r2SCAN+rVV10 gives Ga2SeS in C2/m an orientationally averaged effective hole mass (harmonic average) of 0.377 mₑ.

HSE06 gives Sc2O3 in R-3c a calculated largest spacing between adjacent energy levels near the Fermi level of 5.990 eV and a calculated energy gap between occupied and unoccupied states of 5.990 eV. Experiment gives Sc2O3 (Ia-3) a band gap of 5.7 eV.

LDA predicts that anti-NiAs-type NbN (10-10) (10.3 Å slab) has a mean density of states in a window of roughly ±0.2 eV centred on E_F of 0.507 states/eV per atom.

optB86b-vdW predicts that an isolated sheet of brucite MgH2O2 (N = 2 layers) has an orientationally averaged effective hole mass (harmonic average) of 1.046 mₑ.

PBE+D3(BJ) predicts that ordered Zn0.5Cd0.5As2 in F222 has a highest Γ-point phonon frequency of the simulation cell of 267.8 cm^-1.

HSE06 gives ordered In0.5Ga0.5As0.5Sb0.5 in Pmm2 (remark: doubtful: the step to a band edge, which was taken from another method's bands, may not hold here) a calculated energy gap between occupied and unoccupied states of 0.000 eV.

PBE gives AlNbN2 in R-3m (remark: doubtful: it includes the strain energy of another functional's geometry) an E_f of -1.1 eV per atom.

PBE gives FePt2Ni4 (11-20) in R-3m (4.0 Å slab) a net spin moment of 1.0 Bohr magnetons per atom.

PBE predicts that the (100) surface of NiAgIn4 in I422 (13.6 Å film) has a surface energy of 0.5 J m-2.

PBEsol gives Sc2NbVAl4Sb4 in C222 an E_f of -0.3 eV per atom.

PBEsol predicts that LiFeAs in P4/nmm has a mean density of states in a window of roughly ±0.2 eV centred on E_F of 0.611 states/eV per atom, a spin polarization near the Fermi level of -45.95 % and a highest spin moment of any atom of 0.398 μB.

rev-vdW-DF2 gives a neutral Mo antisite on the Se site (site 5 of 7) in ordered W0.75Mo0.25Se1.75Te0.25 in P3m1 (periodic cell with 36 atoms) an average outward displacement of the defect's nearest neighbors of -0.161 angstrom and a maximum host-atom displacement of 0.162 angstrom.

PW91 gives Sb substituting for Te in MoSTe in P-3m1 (1 in 8) a calculated energy gap between occupied and unoccupied states of 0.000 eV.

LDA gives LiGaAsI in R3m (remark: doubtful) an orientationally averaged electronic relative permittivity ε_r,∞ of 11.03.

optB88-vdW predicts that the (100) surface of petříčekite (CuSe2) (7.4 Å slab) has a calculated energy band gap of 0.0 eV. Experiment gives bulk CuSe2 (Pa-3) a band gap of 0 eV (a metal, no gap).

PBE predicts that the (010) surface of HfSnO4 in P21/m (5.2 Å film) has an E_vac − E_CBM of 4.2 eV.

PBEsol gives marcasite FeTe2 (010) (12.3 Å slab) a mean density of states in a window of roughly ±0.2 eV centred on E_F of 0.745 states/eV per atom, a spin polarization near the Fermi level of -46.43 % and a highest spin moment of any atom of 1.461 μB.

r2SCAN predicts that Ni-site Co (9-fold site) in Ni2Al5 in P6_3/mmc (1/8 substitution) has a mean density of states in a window of roughly ±0.4 eV centred on E_F of 0.331 states/eV per atom.

LDA predicts that Ge-site As in ordered YAlGe0.5Si0.5 in C2/m (with 25% arsenic) has a mean density of states in a window of roughly ±0.4 eV centred on E_F of 0.304 states/eV per atom.

SevenNet-l3i5+D3(BJ) (machine-learned potential) predicts that a neutral O vacancy (next to 1 Au and 3 Sc) in ScAu2InO4 in P-3m1 (32-atom cell, from the pure elements) has an E_form of 3.8 eV.

PBEsol gives zircon-type ZrSiO4 (110) (7.0 Å slab) an E_vac − E_CBM of 3.4 eV.

PBE0 predicts that ordered Ga0.2Al0.8P in Cm has a calculated largest spacing between adjacent energy levels near the Fermi level of 2.984 eV and a calculated energy gap between occupied and unoccupied states of 2.984 eV.

PBE0@PBE gives HfO2 (100) in P4_2/nmc (7.0 Å slab) an E_vac − E_CBM of 1.0 eV. In the lab, HfO2 (phase not stated) shows an electron affinity of 2.7 eV.

PET-MAD-S 1.6 (machine-learned potential) predicts that ZrWN2O2 (010) in Pc (10.2 Å slab) has a surface energy of 0.5 J m-2.

r2SCAN predicts that the (100) surface of TiTaGe2Si2 in C2 (6.4 Å film) has a surface energy of 1.8 J m-2.

SevenNet-0 (machine-learned potential) gives Li2GaPTe in P4/mmm a Hill-averaged shear modulus G_H of 18.07 GPa, a Young's modulus (Voigt–Reuss–Hill average) of 47.44 GPa, a C11 of 89.44 GPa, a C12 of 46.27 GPa, a C13 of 16.16 GPa and a C33 of 60.85 GPa.

PBE gives AuMgPt4 in Pm (remark: doubtful) a mean density of states in a window of roughly ±0.4 eV centred on E_F of 0.710 states/eV per atom.

LDA predicts that MnPBr (100) in Pca2_1 (5.8 Å slab) (remark: not the ground state) has a vacuum work function of 5.2 eV.

PBEsol gives TaNb2C3 in P-3m1 a cell volume per atom of 11 Å³ per atom.

PBE gives Ni2In3 in P-3m1 a mean density of states in a window of roughly ±0.2 eV centred on E_F of 0.330 states/eV per atom.

HSE06@PBE predicts that phenacite-type Ge3N4 (0001) (4.7 Å slab) has an E_vac − E_CBM of 5.6 eV.

PBE predicts that Si-site Bi (site 2 of 2) in 4H-SiC (1/16 substitution) has a substitution energy of 6.5 eV.